{"compound": "PdSrF6", "space_group": "Fm-3m, No. 225", "method": "HSEsol", "remark": "without LO-TO splitting", "top zone-centre optical mode [cm⁻¹]": 653}
{"compound": "Al2CoFe", "space_group": "Fm-3m, No. 225", "system": "at 15 GPa", "method": "BEEF-vdW", "remark": "without LO-TO splitting", "top zone-centre optical mode [cm⁻¹]": 402}
{"compound": "TaAlF6", "space_group": "Fm-3m", "method": "SevenNet-l3i5 (machine-learned potential)", "remark": "without LO-TO splitting", "top zone-centre optical mode [cm⁻¹]": 684}
{"compound": "La2Rh4NiPdB2", "space_group": "I4/mmm", "system": "+3% uniaxial strain along [001], other dimensions held", "method": "GGA-PBEsol", "remark": "without LO-TO splitting", "top zone-centre optical mode [cm⁻¹]": 606}
{"compound": "BaSrCa2Sb2O", "space_group": "I4mm", "system": "-2.4% biaxial strain in the (001) plane", "method": "HSE06", "remark": "without LO-TO splitting", "top zone-centre optical mode [cm⁻¹]": 308}
{"compound": "wurtzite GaN", "space_group": "P63mc", "system": "+2.25% shear strain between [11-20] and [1-100]", "experimental value": "unstrained GaN (P63mc): highest zone-centre phonon = 692 cm⁻¹ (300 K, inelastic x-ray scattering)", "method": "GGA-PBEsol", "remark": "without LO-TO splitting", "top zone-centre optical mode [cm⁻¹]": 678}
{"compound": "Cu4Sc2Mg2B", "space_group": "I4/mmm, No. 139", "method": "GGA-PBEsol", "remark": "without LO-TO splitting", "top zone-centre optical mode [cm⁻¹]": 603}
{"compound": "B2NP", "space_group": "P-4m2, No. 115", "system": "at 8 GPa", "method": "GFN1-xTB (tight binding)", "remark": "without LO-TO splitting", "top zone-centre optical mode [cm⁻¹]": 936}
{"compound": "Mn2B", "space_group": "I4/mcm", "method": "CHGNet 0.3.0 (machine-learned potential)", "remark": "without LO-TO splitting", "top zone-centre optical mode [cm⁻¹]": 461}
{"compound": "anatase titanium(IV) oxide", "experimental value": "highest zone-centre phonon = 639 cm⁻¹ (anatase, powder, Raman)", "method": "GFN1-xTB (tight binding)", "remark": "without LO-TO splitting", "top zone-centre optical mode [cm⁻¹]": 535}
{"compound": "BeMg3As2O", "space_group": "P4/mmm, No. 123", "method": "MACE-MPA-0 (machine-learned potential)", "remark": "without LO-TO splitting", "top zone-centre optical mode [cm⁻¹]": 729}
{"compound": "Zr2AgAs4", "space_group": "P-4m2", "method": "PET-OMat-S (machine-learned potential)", "remark": "without LO-TO splitting", "top zone-centre optical mode [cm⁻¹]": 224}
{"compound": "vanadium(IV) oxide(R)", "experimental value": "VO2 (low-temperature phase, P21/c): highest zone-centre phonon = 710 cm⁻¹ (infrared-active, E perpendicular to a_m, infrared spectroscopy)", "method": "LDA", "remark": "without LO-TO splitting", "top zone-centre optical mode [cm⁻¹]": 731}
{"compound": "Sr6AsN", "space_group": "C2/m, No. 12", "method": "CHGNet 0.3.0 (machine-learned potential)", "remark": "without LO-TO splitting", "top zone-centre optical mode [cm⁻¹]": 196}
{"compound": "Ga4SiO8", "space_group": "C2/m", "system": "+4.5% biaxial strain in the (001) plane", "method": "r²SCAN", "remark": "without LO-TO splitting", "top zone-centre optical mode [cm⁻¹]": 869}
{"compound": "Ti4CO", "space_group": "P2/m, No. 10", "method": "r²SCAN", "remark": "without LO-TO splitting", "top zone-centre optical mode [cm⁻¹]": 645}